According to r²SCAN, Cs$_2$SnI$_6$ double perovskite (under biaxial strain of -2% in the (001) plane) has a volume of 45.2 Å³/atom. As measured, unstrained Cs2SnI6 (Fm-3m) has a volume of 43.67 Å³/atom (293 K, diffraction).

At the LDA level, Ta4RhAl11 (C222) shows a volume of 15.2 Å³/atom.